Simulation summary

Within evGW0@r2SCAN, Sr₃SSe₂ (space group P3̄m1) is found to have a calculated direct gap E_g,dir of 4.587 eV. Within r2SCAN+D3(BJ), TiZr2S2Se4 (space group C2/m) (+0.75% biaxial strain in the (010) plane) is found to have a calculated direct gap E_g,dir of 0.429 eV. Measurements on unstrained HfO2 (phase not stated) find a smallest direct gap of 5.9 eV. Within DFT (LDA), HfO2 (space group P42/nmc) (+1.8% shear strain between [001] and [110]) is found to have a calculated direct gap E_g,dir of 4.625 eV. Measurements on Al0.75Ga0.25N (alloy, wurtzite, P63mc) find a band gap of 5.25 eV (film, 300 K, deep-UV photoluminescence). Within DFT (r2SCAN), GaAl3N4 (space group P-4m2) (-1.2% biaxial strain in the (001) plane) is found to have a calculated direct gap E_g,dir of 3.985 eV. Within DD-r2SCANH, Fr₂CsH₃ (space group I4/mmm) (same cell size and shape as Fr₂RbH₃) is found to have a calculated direct gap E_g,dir of 4.086 eV. YCuS₂ (space group P3m1) was studied in hybrid DFT (HSE06), where its calculated direct gap E_g,dir equals 3.154 eV. Within DD-r2SCANH, Ca₃Tl₃SeS₂Cl₃ (space group Cm) (ε_[100] = -2%, uniaxial) is found to have a calculated direct gap E_g,dir of 4.237 eV. Within hybrid DFT (HSE06), ordered Ge₀.₇₅Si₀.₂₅ (space group R3̄m) is found to have a calculated direct gap E_g,dir of 1.095 eV. In the lab, unstrained Ag0.5Ga0.5Ge0.5Se2 (alloy, I-42d) shows a band gap of 1.86 eV. Within evGW0@r2SCAN, AgGaGeSe₄ (space group I4̄) (ε_[100] = +1.2%, uniaxial) is found to have a calculated direct gap E_g,dir of 2.427 eV. Within hybrid DFT (HSE06), CdZn₄Se₂Te₃ (space group R3m) (ε_[11̄00] = +1%, uniaxial) is found to have a calculated direct gap E_g,dir of 1.087 eV, an E_strained − E_unstrained of 0.522 meV per atom and a stress along the uniaxial loading direction (positive for tension) of 0.604 GPa. Within DFT-PBEsol, KAuICl (space group R3m) is found to have a calculated direct gap E_g,dir of 3.327 eV. Within GLLB-SC, In₂GaAlSe₄ (space group C2) ((001) in-plane biaxial strain of +4.5%) is found to have a calculated direct gap E_g,dir of 2.506 eV.